Within r2SCAN+rVV10, AgSiAs (R3m) is found to have a calculated band-gap energy of 0.8 eV.

Within r2SCAN+U+V (U and V by linear response), LiCrS2 (P-3m1) (element: Cr) is found to have a largest magnetic moment on any atom calculated with r2SCAN+U+V of 2.99 μB.

NbBr2Cl3 (P63/mmc) was studied in optB86b-vdW, where its crystal lattice energy equals 85.2 kJ/mol.

Li2Mn3GaO8 (C2/m) was studied in r2SCAN+U, where its calculated band-gap energy equals 1.0 eV.

Within HSE06, NaBeAs (P-6m2) is found to have a calculated band-gap energy of 1.0 eV.

Within PBE, LiBe2H5 (P2_1) is found to have a mean atomic volume of 8 A^3/atom.

protactinium diphosphide (C2/m) was studied in r2SCAN, where its compression modulus equals 105 GPa.

Within PBEsol against the same mixture, Ni2GaAl (Fm-3m) (compare: mixture) is found to have a PBEsol energy relative to the mixture of competing phases of 4 meV/atom.

AgLaO2 (R-3m) was studied in PBE, where its formation energy equals -2.2 eV per atom.

Within HSE06, BaCuTe2 (P2_1/c) is found to have a calculated band-gap energy of 0.0 eV.

Within r2SCAN, LaMnFeS4 (I222) is found to have a net spin moment of 0.0 μ_B/atom.

KSc2InTe4 (P2/m) was studied in r2SCAN+rVV10, where its net spin moment equals 0.0 μ_B/atom.

UIr3B2 (P6/mmm) was studied in r2SCAN, where its ρ equals 17.11 g/cm³, its energy relative to the most stable decomposition products equals -22 meV/atom, its cohesive energy per atom equals 7.15 eV per atom and its N(EF) equals 0.36 per eV per atom.

Within r2SCAN, Li2BaRh2 (I4/mmm) is found to have a ρ of 5.84 g/cm³, a cohesive energy per atom of 3.15 eV per atom and a N(EF) of 0.84 per eV per atom.

CsZnSb (P6_3/mmc) was studied in HSEsol, where its formation energy equals -0.5 eV per atom.

Within r2SCAN+rVV10, Co2TeSe (P-6m2) (remark: the magnetic order is undecided) is found to have a largest local moment of 1.63 μB, a saturation magnetisation μ_0M_s of 0.00 T, a magnitude of the spin polarization at the Fermi level of 0.0 % and an energy by which FM order is favored over the best competing order of 0.0 meV per magnetic atom.

Within r2SCAN+U, Cs4NiO5 (P-1) is found to have a mean atomic volume of 24 A^3/atom.

In experiments on KI (Fm-3m), the volume is 43.78 Å³/atom (diffraction). Within PBE, potassium iodide (I4_1/amd) is found to have a mean atomic volume of 50 A^3/atom.

Within r2SCAN, cerium oxyfluoride (P4/nmm) is found to have a mean atomic volume of 16 A^3/atom.

VSe2I2 (C2/m) was studied in r2SCAN+rVV10, where its largest local moment equals 1.30 μB, its saturation magnetisation μ_0M_s equals 0.00 T and its energy by which FM order is favored over the best competing order equals -46 meV per magnetic atom.

Within r2SCAN, ReRu (Pmma) is found to have a mean atomic volume of 14 A^3/atom.

Within r2SCAN+rVV10, AgTeI (P4_122) is found to have a net spin moment of 0.0 μ_B/atom.

Experimentally, Na2Nb4O11 (C2/c) has a volume of 12.01 Å³/atom (diffraction). Within r2SCAN, Na2Nb4O11 (Cm) is found to have a mean atomic volume of 12 A^3/atom.

Within r2SCAN+rVV10, AgBiP2S6 (P-1) is found to have a ρ of 4.33 g/cm³, an energy relative to the most stable decomposition products of -26 meV/atom and a cohesive energy per atom of 3.48 eV per atom.